formula	symmetry	case	measured	theory	result
layered LCO	R-3m	+3% (0001) biaxial strain	-	PBEsol+U	calculated minimum vertical band gap 2.433 eV
α-silicon nitride	-	-1.5% (0001) biaxial strain	unstrained Si3N4 (P31c): optical gap = 5.6 eV (powder, diffuse reflectance edge)	HSE	calculated minimum vertical band gap 6.451 eV
CrVO4-type PVO4	Cmcm	-	-	r²SCAN	magnetic moment per atom 0.33 μB per atom
Si3Sn	P3m1	pressurized to 1.5 GPa	-	GGA-PBEsol	cell volume per atom 22.8 Å^3/atom
MnCo	P4/mmm	-	-	GGA-PBEsol	density of states within about 0.4 eV of the Fermi energy 1.227 states/eV per atom; largest on-site spin moment 1.473 μ_B
ScGaN2	R-3m	-	-	GGA-PBE	elastic stiffness constant C33 425.5 GPa; elastic stiffness constant C44 101.3 GPa
Na2SeO	P31m	-	-	GGA-PBEsol	lowest optical phonon frequency at Γ (imaginary shown as negative) -65.25 cm⁻¹
Zr6FeTe2	P-62m	-	-	RPBE	formation energy per atom -0.51 eV/atom
CoRu3Si4	Pm	at 6 GPa	-	LDA	calculated energy band gap 0.00 eV
hexagonal Laves phase TiFe2	-	-	-	GGA-PBEsol	magnetic moment per atom 0.36 μB per atom
TaZrS4	P2/m	-	-	GGA-PBE	density of states within about 0.2 eV of the Fermi energy 0.362 states/eV per atom
LiCu3Mn2F12	Cmmm	-	-	r²SCAN	largest on-site spin moment 4.320 μ_B